How well do first-principles methods describe MoTlF6 (R-3)?

Lattice constant a
- expt.: 7.631 Å (powder XRD)
- calculated, PBEsol: 6.141 Å